Q: What does PET-MAD-S 1.6+D3(BJ) (machine-learned potential) give for monoclinic ZrPtSe4 (P2/c) (under biaxial strain of +1% in the (100) plane) (remark: without LO-TO splitting)?
A: The highest-frequency Γ mode without LO–TO splitting is 242 cm⁻¹.

Q: What does PBEsol give for monoclinic GeSi2N4 (P21/m)?
A: The calculated energy band gap is 3.55 eV.

Task: estimate the PBE+D3(BJ) result for NiSbTe4 (P2/m).
Answer: N(E) within ~0.2 eV of EF 0.596 states/eV per atom, modulus of rigidity (Hill average) 20.38 GPa and E_VRH 54.74 GPa

Q: What does PBE give for hexagonal Zr2NiP2 (P63/mmc)?
A: The cell parameter a is 3.775 Å and the unit cell dimension c is 13.06 Å.
In experiments on Zr2NiP2 (P63/mmc), a = 3.772, c = 12.886 Å (hexagonal Zr2NiP2 type, 300 K, powder XRD).

Task: estimate the LDA+SOC result for cubic NaTaO3 (Pm-3m) (at 16 GPa).
Answer: electron band mass 0.36 mₑ

Q: What does MACE-MPA-0 (machine-learned potential) give for hexagonal Ti2Ag (P63/mmc)?
A: The average volume per atom is 17.7 Å3/atom.

Q: What does LDA give for a sheet of CdF2 (+3% biaxial strain in its plane)?
A: The ΔE vs. the undeformed cell is 10.39 meV per atom and the average in-plane stress (tensile positive) is 1.842 N/m.

Task: estimate the PBE result for orthorhombic SnCdSeTe (Pmm2).
Answer: average volume per atom 37.4 Å3/atom

Task: estimate the PBE result for hexagonal In2ScAlO6 (P-6m2).
Answer: calculated energy band gap 2.32 eV

Task: estimate the GLLB-SC result for ScGaAl2N4 (P-42m) (+0.75% shear strain between [001] and [100]).
Answer: calculated smallest valence-to-conduction band gap at the same k-point 5.270 eV

Task: estimate the GW (G0W0@PBE) result for In2PAs (P-4m2) (at 2 GPa).
Answer: calculated smallest valence-to-conduction band gap at the same k-point 0.791 eV

Task: estimate the LAK result for monoclinic chromium difluoride (CrF2) (P21/c) (ε = +2.25% along [100], all other strain components zero).
Answer: electron band mass 2.55 mₑ

Task: estimate the PET-OMat-S (machine-learned potential) result for hexagonal RbAu4Ga6 (P-6m2).
Answer: average volume per atom 20.4 Å3/atom

Task: estimate the GW (G0W0@PBE) result for YAl4BN6 (P3m1).
Answer: calculated energy band gap 3.81 eV

Task: estimate the HSE06@PBE result for rhombohedral potassium niobium oxide (R3m) (-2% uniaxial deformation along [0001]).
Answer: calculated smallest valence-to-conduction band gap at the same k-point 5.018 eV

Q: What does r²SCAN give for NiAs-type ZrTe (P63/mmc)?
A: The ΔEf is -0.96 eV/atom.

Task: estimate the PBE+D3(BJ) result for trigonal Zn3S2Se (P3m1) (under biaxial strain of -1.5% in the (0001) plane).
Answer: ΔE vs. the undeformed cell 3.658 meV per atom and direction-averaged in-plane stress σip (positive for tension) -2.033 GPa

Task: estimate the PET-MAD-S 1.6+D3(BJ) (machine-learned potential) result for monoclinic Cd3ZnS3Se (Pm).
Answer: average volume per atom 24.2 Å3/atom

Task: estimate the PBE result for tetragonal ZnBi2TiO6 (P4/mmm).
Answer: average volume per atom 12.4 Å3/atom

Q: What does LDA give for monoclinic ordered W0.125Mo0.875 (P2/m) (under biaxial strain of +2.4% in the (100) plane)?
A: The average volume per atom is 15.6 Å3/atom.

Task: estimate the MACE-MPA-0 (machine-learned potential) result for cubic ZnCuIn4O8 (F-43m).
Answer: modulus of rigidity (Hill average) 50.37 GPa, E_VRH 132.9 GPa, elastic stiffness coefficient c11 172.4 GPa, elastic stiffness coefficient c12 97.37 GPa, elastic stiffness coefficient c44 61.34 GPa and Poisson's ratio (Voigt–Reuss–Hill average) 0.319

Q: What does PET-MAD-S 1.6 (machine-learned potential) give for tetragonal tungsten digermanide (WGe2) (I4/mmm) (+4.5% shear deformation between [100] and [001])?
A: The ΔE vs. the undeformed cell is 13.32 meV per atom and the σ_shear is 6.394 GPa.

Task: estimate the MS2 result for cubic CaTiO3 (Pm-3m).
Answer: calculated smallest valence-to-conduction band gap at the same k-point 2.808 eV
As measured, CaTiO3 (orthorhombic perovskite, Pnma) has a smallest direct gap of 3.5 eV (Gamma-Gamma, approximate).

Q: What does PET-OMAD-S (machine-learned potential) give for hexagonal AgYO2 (P63/mmc)?
A: The average volume per atom is 16.1 Å3/atom.

Task: estimate the SevenNet-l3i5 (machine-learned potential) result for SrPtZn (Ima2) (+0.8% biaxial strain in the (001) plane).
Answer: average volume per atom 22.8 Å3/atom

Q: What does PBEsol give for CdZnSiO4 (Imma) (remark: doubtful)?
A: The hole effective mass mh* harmonically averaged over directions is 1.502 mₑ.

Q: What does Stillinger-Weber (force field) give for Cd5Hg3Te8 (Cm)?
A: The minimum optical phonon frequency ω_min at the Γ point (imaginary modes negative) is 31.03 cm⁻¹.

Task: estimate the r²SCAN result for KAuFeF5 (Imma).
Answer: largest on-site spin moment 4.220 μ_B

Task: estimate the LDA result for tetragonal HfCr2N3 (I4/mmm) (remark: doubtful: it includes the strain energy of another functional's geometry).
Answer: ΔEf -1.33 eV/atom

Task: estimate the revPBE result for orthorhombic GaB2As3 (Imm2) (biaxially strained by +1% in the (001) plane, cell otherwise fixed).
Answer: hole effective mass mh* harmonically averaged over directions 0.197 mₑ, ΔE vs. the undeformed cell 2.461 meV per atom and direction-averaged in-plane stress σip (positive for tension) 2.233 GPa

Task: estimate the rev-vdW-DF2 result for Na6Sn2S7 (C2/c) (-1.5% biaxial strain in the (100) plane).
Answer: calculated smallest valence-to-conduction band gap at the same k-point 1.974 eV

Q: What does PBE give for orthorhombic MgMn3F8 (Immm)?
A: The average volume per atom is 12.9 Å3/atom.